When Sr2CuO3 (orthorhombic, linear Cu-O chains, Immm) is measured, a = 12.709, b = 3.914, c = 3.499 Å (powder X-ray diffraction, on the paper's own axes). Calculations on Sr2CuO3 (space group No. 71) (under uniaxial strain of -2% in the [001] direction) with r2SCAN yield an a-axis length of 3.528 angstrom, a b-axis length of 3.958 angstrom, a cell length c of 12.34 angstrom, a density of 5.530 g/cm³, an average nearest-neighbor distance of 2.100 angstrom and a shortest Cu–neighbor distance in the first coordination shell of 1.909 angstrom. With PBEsol, we obtain for CaPt3Cu2 (space group No. 191) a lowest ω_opt(Γ) (< 0 if imaginary) of 45.95 cm^-1. With HSE06, we obtain for MgIn2Cl4 (space group C2/m) (remark: doubtful: it includes the strain energy of another functional's geometry) an enthalpy of formation of -1.34 eV atom⁻¹. Calculations on ZnIn2Se4 (space group No. 111) ((001) biaxial strain, ε = +1%) with optB88-vdW+U yield an E_strain of 0.678 meV per atom and an average in-plane stress (σxx + σyy)/2 (tensile > 0) of 0.448 GPa. Calculations on Cs2NaInBr3Cl3 (space group No. 42) with HSE06 (remark: doubtful: it includes the strain energy of another functional's geometry) yield an excess enthalpy over a mechanical mixture of Fm-3m Cs2NaInCl6 and Fm-3m Cs2NaInBr6 of 4.158 meV per atom. Calculations on PoSe2 (space group No. 12) with HSE06+D3(BJ) yield a calculated bandgap energy of 0.90 eV. With HSE06, we obtain for VCr2 (space group No. 227) (remark: without LO-TO splitting) a highest phonon wavenumber at q = 0 (without LO–TO splitting) of 474 cm^-1. With PBEsol, we obtain for CaCoMnGe2 (space group No. 119) a calculated bandgap energy of 0.00 eV.